Calculated properties

alpha-germanium(II) telluride [R3m] was studied in r2SCAN, where its formation energy equals 0.0 eV/atom. As measured, it has a formation enthalpy of -33.5 kJ/mol. TiMoTe2Se2 [P-6m2] was studied in PBE+D3(BJ), where its formation energy equals -0.6 eV/atom. hexagonal VRuCN [P6_3mc] was studied in revTPSS (remark: doubtful: it includes the strain energy of another functional's geometry), where its formation energy equals -0.1 eV/atom. Within PBE+D3(BJ), rhombohedral In4TeSe2S [R3m] is found to have a formation energy of -0.4 eV/atom. Within RPBE, trigonal Ga2InSb3 [P3m1] is found to have a formation energy of -0.2 eV/atom. Within PBE, orthorhombic Al3CoWTi [Amm2] (remark: doubtful: it includes the strain energy of another functional's geometry) is found to have a formation energy of -0.2 eV/atom. In2CS [R3m] was studied in vdW-DF2, where its formation energy equals 0.1 eV/atom. Within PBEsol, rhombohedral Co7Mo3Nb2Ti [R3m] is found to have a formation energy of -0.2 eV/atom. monoclinic InScS2Se [P2/m] was studied in PBE (remark: doubtful: it includes the strain energy of another functional's geometry), where its formation energy equals -1.0 eV/atom. monoclinic LaAs3O8 [Cm] was studied in LDA (remark: doubtful: it includes the strain energy of another functional's geometry), where its formation energy equals -1.8 eV/atom. HfS2 [P63mc] was studied in PBE (remark: doubtful: it includes the strain energy of another functional's geometry), where its formation energy equals -1.6 eV/atom. InGa2P3 [Imm2] was studied in PET-OMAD-S (machine-learned potential), where its formation energy equals -0.3 eV/atom. Within PBE+D2, orthorhombic AlB5N6 [Amm2] (remark: doubtful: it includes the strain energy of another functional's geometry) is found to have a formation energy of -1.0 eV/atom. Within PBE, Fe2Ag3Cu2Ga [Pmmm] is found to have a formation energy of 0.2 eV/atom. MnS2O6 [P21/c] was studied in PBE+U, where its formation energy equals -1.7 eV/atom. tetragonal ScYN2 [I4_1/amd] was studied in PET-OMat-S (machine-learned potential), where its formation energy equals -1.8 eV/atom. Ga2AlPAs2 [Imm2] was studied in PBE, where its formation energy equals -0.4 eV/atom. Within PBE, monoclinic AlInCu2O4 [C2/m] is found to have a formation energy of -1.6 eV/atom. tetragonal In2Ag2CsAs3 [P-4m2] was studied in SCAN (remark: doubtful: it includes the strain energy of another functional's geometry), where its formation energy equals -0.2 eV/atom. Within PBE, θ-TaN [P-6m2] is found to have a formation energy of -1.1 eV/atom. In experiments on TaN (hexagonal), the formation enthalpy is -251 kJ/mol, or -1.3 eV/atom (298 K). Within PBE, trigonal CSi3 [P3m1] is found to have a formation energy of 0.3 eV/atom. Within PBE, orthorhombic MoNbO4 [Cmmm] is found to have a formation energy of -2.2 eV/atom. rhombohedral H2HfTeO6 [R-3] was studied in r2SCAN, where its formation energy equals -1.7 eV/atom. monoclinic SnCu2Ag [Pm] was studied in PET-MAD-S 1.6 (machine-learned potential), where its formation energy equals 0.1 eV/atom. Within rev-vdW-DF2, hexagonal TaCrS4 [P-6m2] is found to have a formation energy of -1.0 eV/atom. rhombohedral lithium aluminium oxide [R3m] was studied in r2SCAN, where its formation energy equals -2.8 eV/atom. Experiment gives LiAlO2 (P41212) a formation enthalpy of -1188 kJ/mol (298.15 K, isoperibol solution calorimetry). Within PBE+U, EuCr4Tl8 [I4/mmm] is found to have a formation energy of 0.3 eV/atom. Within PET-OMat-S (machine-learned potential), monoclinic NaKH2S2 [Pm] is found to have a formation energy of -0.7 eV/atom. Within PBEsol, InGa3Sb3As [P3m1] is found to have a formation energy of -0.1 eV/atom. tetragonal ordered Ru2As0.5P0.5 [P4mm] was studied in PBEsol, where its formation energy equals -0.1 eV/atom. SiGe3O8 [C2] was studied in r2SCAN (remark: doubtful: it includes the strain energy of another functional's geometry), where its formation energy equals -2.1 eV/atom. orthorhombic ordered W0.5Mo0.5Se3 [Pmma] was studied in PBE, where its formation energy equals 0.1 eV/atom.